{"compound": "CaO2H2", "space_group": "P-3m1", "method": "PBE", "atomic volume [Å3/atom]": 11.4, "observed": "volume 10.96 Å³/atom (diffraction)"}
{"compound": "La2Nd3Ta5O20", "space_group": "Cmc21, #36", "method": "r2SCAN+rVV10", "atomic volume [Å3/atom]": 13.3}
{"compound": "KAu2", "space_group": "Fd-3m", "method": "PBE", "atomic volume [Å3/atom]": 23.3, "observed": "KAu2 (P63/mmc): volume 22.34 Å³/atom (diffraction)"}
{"compound": "lithium tetrafluoroaurate", "space_group": "I4/mcm, #140", "method": "r2SCAN+rVV10", "atomic volume [Å3/atom]": 14.5, "observed": "LiAuF4 (C2/c): volume 12.22 Å³/atom (diffraction)"}
{"compound": "AgHgSI", "space_group": "Pmma", "method": "r2SCAN+D4", "atomic volume [Å3/atom]": 29.2, "observed": "volume 29.06 Å³/atom (diffraction)"}
{"compound": "LiScS2", "space_group": "C2", "method": "r2SCAN", "atomic volume [Å3/atom]": 17.8}
{"compound": "silicon dioxide", "space_group": "I4/mcm, #140", "method": "HSE06", "atomic volume [Å3/atom]": 13.9, "observed": "SiO2 (P3121): volume 12.62 Å³/atom (diffraction)"}
{"compound": "nickel(III) fluoride", "space_group": "P6/mmm, #191", "method": "r2SCAN+U", "atomic volume [Å3/atom]": 13.6}